{"formula": "trigonal Nd2O2Te", "sg": "P-3m1, trigonal", "xc": "DFT (PBEsol)", "density ρ [g/cc]": 7.413, "mean nearest-neighbour distance [Å]": 2.487, "lattice constant a [Å]": 3.961, "lattice constant c [Å]": 7.388, "mean bond length between the Te site and its 6 nearest neighbours [Å]": 3.213}
{"formula": "NaLiIn2Se4", "sg": "C2221", "xc": "DFT (PBEsol)", "density ρ [g/cc]": 4.081, "mean nearest-neighbour distance [Å]": 2.596, "lattice constant a [Å]": 9.879, "b lattice parameter [Å]": 10.38, "lattice constant c [Å]": 9.134, "mean bond length between the In site and its 4 nearest neighbours [Å]": 2.591}
{"formula": "monoclinic ordered Sn0.25Ge0.75O", "sg": "Pm, monoclinic", "xc": "rev-vdW-DF2", "density ρ [g/cc]": 4.971, "mean nearest-neighbour distance [Å]": 1.960, "lattice constant a [Å]": 4.629, "b lattice parameter [Å]": 3.147, "lattice constant c [Å]": 9.186, "lattice parameter β (conventional cell) [deg]": 90.67}
{"formula": "rhombohedral AlBSb2", "sg": "R3m, rhombohedral", "xc": "DFT (PBE)", "density ρ [g/cc]": 4.821, "mean nearest-neighbour distance [Å]": 2.410, "lattice constant a [Å]": 4.053, "lattice constant c [Å]": 20.44, "mean bond length between the Al site and its 4 nearest neighbours [Å]": 2.616}
{"formula": "tetragonal Sr2TiPbO6", "sg": "P4/mmm, tetragonal", "xc": "DFT (PBE)", "density ρ [g/cc]": 6.263, "mean nearest-neighbour distance [Å]": 2.162, "lattice constant a [Å]": 4.125, "lattice constant c [Å]": 8.199, "mean bond length between the Pb site and its 6 nearest neighbours [Å]": 2.107}
{"formula": "orthorhombic ordered Sc0.75Al0.25N", "sg": "Pmmm, orthorhombic", "xc": "DFT (PBEsol)", "density ρ [g/cc]": 4.286, "mean nearest-neighbour distance [Å]": 2.157}
{"formula": "rock-salt SrS", "sg": "Fm-3m, cubic", "xc": "DFT (PBEsol)", "density ρ [g/cc]": 3.715, "mean nearest-neighbour distance [Å]": 2.991, "lattice constant a [Å]": 5.981, "mean bond length between the S site and its 6 nearest neighbours [Å]": 2.991, "measured": "density = 3.7 g/cm³ (NaCl type), a = 6.019 Å (diffraction)"}
{"formula": "cubic double perovskite Sr2MgWO6", "case": "under biaxial strain of +3.6% in the (001) plane", "xc": "r2SCAN meta-GGA", "density ρ [g/cc]": 6.094, "mean nearest-neighbour distance [Å]": 2.114, "d_min(O–first shell) [Å]": 1.902, "longest O–neighbour distance in the first coordination sphere [Å]": 2.153, "strain perpendicular to the (001) plane [%]": -2.059}
{"formula": "tetragonal Mg6CdSn", "sg": "P4/mmm, tetragonal", "xc": "DFT (PBE)", "density ρ [g/cc]": 3.489, "mean nearest-neighbour distance [Å]": 3.143, "lattice constant a [Å]": 4.446, "lattice constant c [Å]": 9.079, "mean bond length between the Cd site and its 12 nearest neighbours [Å]": 3.157}
{"formula": "tetragonal La2FeAlO6", "sg": "P4/mmm, tetragonal", "xc": "DFT (PBEsol)", "density ρ [g/cc]": 6.981, "mean nearest-neighbour distance [Å]": 2.041, "lattice constant a [Å]": 3.777, "lattice constant c [Å]": 7.614, "mean bond length between the Fe site and its 6 nearest neighbours [Å]": 1.903}
{"formula": "TlCl", "sg": "F-43m", "xc": "DFT (PBE)", "density ρ [g/cc]": 4.276, "mean nearest-neighbour distance [Å]": 3.116, "lattice constant a [Å]": 7.195, "closest interatomic contact involving thallium [Å]": 3.116, "measured": "TlCl (cubic, Pm-3m): density = 7.004 g/cm³"}
{"formula": "cubic NiFe", "sg": "Pm-3m, cubic", "xc": "DFT (PBE)", "density ρ [g/cc]": 8.184, "mean nearest-neighbour distance [Å]": 2.471, "lattice constant a [Å]": 2.854, "closest interatomic contact involving nickel [Å]": 2.471, "measured": "NiFe (tetrataenite, P4/mmm): density = 8.28 g/cm³"}
{"formula": "trigonal SnCSi", "sg": "P3m1, trigonal", "xc": "DFT (PBEsol)", "density ρ [g/cc]": 4.873, "mean nearest-neighbour distance [Å]": 2.071, "lattice constant a [Å]": 3.667, "lattice constant c [Å]": 18.58, "mean bond length between the C site and its 4 nearest neighbours [Å]": 2.133}
{"formula": "cubic Sr2TiMnSe6", "sg": "Fm-3m, cubic", "xc": "DFT-LDA", "density ρ [g/cc]": 5.497, "mean nearest-neighbour distance [Å]": 2.597, "lattice constant a [Å]": 9.685, "mean bond length between the Se site and its 2 nearest neighbours [Å]": 2.421}
{"formula": "orthorhombic Ca2Ni3O5", "sg": "Immm, orthorhombic", "xc": "DFT (PBE)", "density ρ [g/cc]": 4.946, "mean nearest-neighbour distance [Å]": 2.025, "lattice constant a [Å]": 3.164, "b lattice parameter [Å]": 3.914, "lattice constant c [Å]": 18.23, "mean first-shell distance ⟨R⟩ for the Ni site [Å]": 1.985}
{"formula": "orthorhombic ordered Sc0.5In0.5N", "sg": "Cmmm, orthorhombic", "xc": "DFT (PBE)", "density ρ [g/cc]": 6.356, "mean nearest-neighbour distance [Å]": 2.259, "lattice constant a [Å]": 4.637, "b lattice parameter [Å]": 13.76, "lattice constant c [Å]": 4.613}
{"formula": "orthorhombic Cd2CrO4", "sg": "Fmmm, orthorhombic", "xc": "DFT (PBEsol)", "remark": "not the ground state", "density ρ [g/cc]": 7.092, "mean nearest-neighbour distance [Å]": 1.982, "lattice constant a [Å]": 5.092, "b lattice parameter [Å]": 5.094, "lattice constant c [Å]": 12.31, "mean bond length between the Cr site and its 6 nearest neighbours [Å]": 1.871}
{"formula": "orthorhombic ordered CdSe0.5Te0.5", "sg": "Pmc21, orthorhombic", "xc": "DFT (PBEsol)", "density ρ [g/cc]": 5.751, "mean nearest-neighbour distance [Å]": 2.685, "lattice constant a [Å]": 4.454, "b lattice parameter [Å]": 7.685, "lattice constant c [Å]": 7.279, "mean bond length between the Cd site and its 6 nearest neighbours [Å]": 3.246}
{"formula": "trigonal ordered Cd0.5Hg0.25Zn0.25Te", "sg": "P3m1, trigonal", "case": "ordering with P3m1 symmetry, 10% of pairs unlike", "xc": "r2SCAN meta-GGA", "density ρ [g/cc]": 6.176, "mean nearest-neighbour distance [Å]": 2.770, "lattice constant a [Å]": 4.549, "lattice constant c [Å]": 30.04}
{"formula": "rhombohedral Na2MgSi2O6", "sg": "R-3, rhombohedral", "xc": "DFT (PBE)", "density ρ [g/cc]": 2.707, "mean nearest-neighbour distance [Å]": 1.783, "lattice constant a [Å]": 5.313, "lattice constant c [Å]": 16.75, "mean bond length between the Na site and its 3 nearest neighbours [Å]": 2.391}
{"formula": "TaNb2P3", "sg": "Immm", "xc": "r2SCAN meta-GGA", "density ρ [g/cc]": 7.827, "mean nearest-neighbour distance [Å]": 2.489, "lattice constant a [Å]": 3.576, "b lattice parameter [Å]": 5.045, "lattice constant c [Å]": 10.81, "mean bond length between the P site and its 6 nearest neighbours [Å]": 2.535}
{"formula": "monoclinic ordered SnS0.8Se0.2", "sg": "C2/m, monoclinic", "xc": "DFT (PBE)", "density ρ [g/cc]": 5.203, "mean nearest-neighbour distance [Å]": 2.911, "lattice constant a [Å]": 13.80, "b lattice parameter [Å]": 4.167, "lattice constant c [Å]": 10.21, "lattice parameter β (conventional cell) [deg]": 119.5}
{"formula": "tetragonal Cd2HgTe3", "sg": "I-4m2, tetragonal", "xc": "DFT (PBEsol)", "density ρ [g/cc]": 6.512, "mean nearest-neighbour distance [Å]": 2.813, "lattice constant a [Å]": 4.604, "lattice constant c [Å]": 19.45, "mean bond length between the Te site and its 4 nearest neighbours [Å]": 2.815}
{"formula": "monoclinic Sn7CdO8", "sg": "Cm, monoclinic", "xc": "rev-vdW-DF2", "density ρ [g/cc]": 6.402, "mean nearest-neighbour distance [Å]": 2.170, "lattice constant a [Å]": 5.188, "b lattice parameter [Å]": 4.578, "lattice constant c [Å]": 23.47, "lattice parameter β (conventional cell) [deg]": 94.39}